Calculated properties

crystal; symmetry; case; functional; remark; result; lab value
PtGa4; Fmmm, orthorhombic; -; DFT (r2SCAN); -; formation energy -0.32 eV per atom; -
silver nitrate; R3m, rhombohedral; -; DFT (r2SCAN); -; formation energy -0.28 eV per atom; AgNO3 (Pbca): formation enthalpy -124.4 kJ/mol (298 K)
BaCd2PSb; P3m1, trigonal; -; MACE-MPA-0 (machine-learned potential); -; formation energy -0.54 eV per atom; -
MgH4ZnO4; P2/m, monoclinic; +1.2% biaxial strain in the (100) plane; PBE+D4; -; calculated smallest direct gap 2.956 eV; -
MgSn5O6; Cm; at 3 GPa; SevenNet-l3i5+D3(BJ) (machine-learned potential); -; volume 15.9 Å³ per atom; -
titanium dioxide-II; Pbcn, orthorhombic; -; DFT (PBEsol); -; bulk modulus 223 GPa; bulk modulus 206 GPa (quasi-hydrostatic compression in a laser-heated diamond anvil cell)
Co2ZrSi2; I4/mmm; -; DFT (PBEsol); -; calculated band gap 0.00 eV; -
RuNiSi2; P4/mmm, tetragonal; at 6 GPa; PET-OMat-S (machine-learned potential); without LO-TO splitting; highest zone-center phonon frequency 452 cm⁻¹; -